First-principles data

CaScSiH in P-6m2
functional: DFT (PBE)
mean atomic volume: 19 Å3/atom

C40 VSi2 in P6222, hexagonal
functional: PET-OMAD-S (machine-learned potential)
mean atomic volume: 12 Å3/atom
expt.: volume 12.82 Å³/atom (diffraction)